RbHSO4 (P21/c): theory against experiment

Volume
- calculated, DFT (r2SCAN): 14.94 Å³/atom
- measured: 15.04 Å³/atom (diffraction)